Simulation summary

According to r²SCAN, CaMn2Bi2 (space group P-3m1) has an a-axis length of 4.625 Å and a c-axis length of 7.609 Å. In experiments on CaMn2Bi2 (P-3m1), a = 4.629, c = 7.628 Å (trigonal La2O3-type, single crystal, 296 K, single-crystal XRD).
According to GGA-PBEsol, Zr3Zn4In2 (space group C2/m) has a bulk elastic modulus of 111 GPa.
According to r2SCAN+D3(BJ)-ATM, BaBiBO4(001) surface (space group C2/m, no. 12) (12.8 Å film) has an ionization potential (IP) of 5.67 eV.
At the MACE-MPA-0 (machine-learned potential) level, Ti4Co (space group I4/m, no. 87) shows a Hill shear modulus of 28.55 GPa, a Young's modulus (Voigt–Reuss–Hill average) of 79.43 GPa, a C11 of 172.4 GPa, a C12 of 92.68 GPa, a C13 of 90.19 GPa and a C33 of 207.4 GPa.
According to LDA, a neutral Fe-on-Co antisite in BaFeCoP2 (space group I-4m2, no. 119) (25-atom cell) has a DOS within ~0.4 eV of E_F of 0.527 states/eV per atom.
According to rVV10, a sheet of Ge2SbSe3 (space group P21/m, no. 11) (2 layers) has a DOS within ~0.2 eV of E_F of 0.231 states/eV per atom.
At the GGA-PBEsol level, CsSrBiBr6 (space group P312, no. 149) shows a bulk elastic modulus of 9 GPa.
According to LDA, a Ni substitutional on Si in Ti3FeAl3Si2 (space group P31m, no. 157) (1 in 6) (remark: doubtful: it includes the strain energy of another functional's geometry) has a substitution energy of 0.03 eV.
At the r2SCAN+rVV10 level, a neutral H interstitial in Zr4GeP2 (space group P21/m, no. 11) (28-atom cell, from the pure elements) shows an E_form of -0.89 eV.
According to HSE, La2Sb(001) surface (space group Pnma, no. 62) (5.2 Å film) (remark: doubtful: it includes the strain energy of another functional's geometry) has a surface energy σ of 0.85 J/m².
According to r²SCAN, V7Ru(100) surface (space group I4/mmm, no. 139) (6.3 Å film) has a surface energy σ of 2.92 J/m².
At the HSE level, CaTiF6 (space group C2/m, no. 12) shows a volume of 17.6 Å³/atom. When CaTiF6 (R-3m) is measured, the volume is 16.99 Å³/atom (diffraction).
According to MS0, Sr2Pd3InGe4 (space group C222, no. 21) has a DOS within ~0.4 eV of E_F of 0.412 states/eV per atom.
At the r2SCAN+rVV10 level, Rb2MnHgCl6(11-20) surface (space group R-3, no. 148) (10.9 Å film) (remark: not the ground state; doubtful: it includes the strain energy of another functional's geometry) shows a surface energy σ of 0.27 J/m².
At the r²SCAN level, In4ZrTe4 (space group P-1, no. 2) shows an a-axis length of 4.303 Å, a unit-cell parameter b of 7.567 Å, a c-axis length of 9.766 Å, a density of 5.991 g/cm^3, an average nearest-neighbour interatomic distance of 3.016 Å and an average nearest-neighbor distance around In (CN = 4) of 3.263 Å.
At the OFR2 level, an Au substitutional on Pt (site 2 of 4) in Hf2Pt9Zn (space group P4/mmm, no. 123) (1 in 18) shows a DOS within ~0.4 eV of E_F of 0.445 states/eV per atom.
According to r²SCAN, NbV6Mo2(100) surface (space group C2/m, no. 12) (9.1 Å film) has a DOS within ~0.2 eV of E_F of 1.123 states/eV per atom.
At the GGA-PBEsol level, a neutral vacant Te site (5-fold site) in Sc2Te3 (space group P-1, no. 2) (30-atom cell) (remark: doubtful: the moment doesn't fit the electron count, so bands are partly filled on this k-mesh) shows a net μ_spin per cell of 1.147 μ_B and a largest atomic spin magnetic moment of 0.116 μ_B.
At the r²SCAN level, a Zn substitutional on Hg (site 2 of 4) in Hg4BiS2Cl5 (space group P21, no. 4) (1 in 8) shows an a-axis length of 8.138 Å, a unit-cell parameter b of 10.56 Å, a c-axis length of 8.925 Å, a doped-site bond distance d_avg, averaged over the 2 nearest neighbours of 2.320 Å and a volumetric strain based on volume per atom of 0.304 %.
According to r2SCAN+rVV10, Pt2Ge (space group P31m, no. 157) (remark: doubtful) has a DOS within ~0.4 eV of E_F of 0.200 states/eV per atom.
At the r2SCAN+rVV10 level, CoVO4 (space group C2/m, no. 12) shows a formation energy of -2.04 eV atom⁻¹.
At the PET-OMAD-S (machine-learned potential) level, a Ru substitutional on Ag in Ti2Ag (space group I4/mmm, no. 139) (1 in 9) shows a substitution energy of -0.29 eV.
At the r²SCAN level, a neutral vacant N site in Zr6CN (space group P-31c, no. 163) (32-atom cell) shows a DOS within ~0.4 eV of E_F of 0.852 states/eV per atom.
At the HSE level, a Br substitutional on Te (4-fold site) in Sc3Te4 (space group Pbam, no. 55) (1 in 16) shows a substitution energy of 0.04 eV.
At the HSE level, an Al substitutional on Sn in Ag2HgSnSe4 (space group Pmn21, no. 31) (1 in 4) shows a computed width of the largest electronic gap close to E_F of 0.593 eV and a computed highest occupied to lowest unoccupied eigenvalue gap of 0.000 eV.
At the HSE level, Pt substituting for Au in Nb3Au2 (space group I4/mmm) (1 in 10) shows a DOS within ~0.4 eV of E_F of 0.516 states/eV per atom.
At the optB88-vdW level, HfTa4Si3(101) surface (space group I4/mcm, no. 140) (9.0 Å film) (remark: doubtful: it includes the strain energy of another functional's geometry) shows a surface energy σ of 2.12 J/m².
At the r2SCAN+D3(BJ)-ATM level, a neutral vacant P site (site 3 of 4) in InGa6P7 (space group Imm2, no. 44) (28-atom cell) shows a computed highest occupied to lowest unoccupied eigenvalue gap of 0.000 eV.
According to GGA-PBEsol, TiIr2In (space group P4/mmm) has a DOS within ~0.4 eV of E_F of 0.458 states/eV per atom.
According to r2SCAN+SOC, ordered Sc2In0.5Ga0.5N (space group P-6m2, no. 187) has a DOS within ~0.4 eV of E_F of 0.473 states/eV per atom.
According to HSE, ZrHf2S (space group Cmcm, no. 63) has a DOS within ~0.4 eV of E_F of 0.422 states/eV per atom, a Hill shear modulus of 66.98 GPa, a Young's modulus (Voigt–Reuss–Hill average) of 171.8 GPa, a Poisson's ratio ν_H in the Hill approximation of 0.282, an aggregate compressional wave velocity V_P of 4.588 km/s and a transverse acoustic velocity v_T in polycrystalline form of 2.526 km/s.
According to vdW-DF3-opt1, a S substitutional on P in SrPdP (space group P63/mmc, no. 194) (1 in 8) (remark: doubtful) has a substitution energy of -1.08 eV.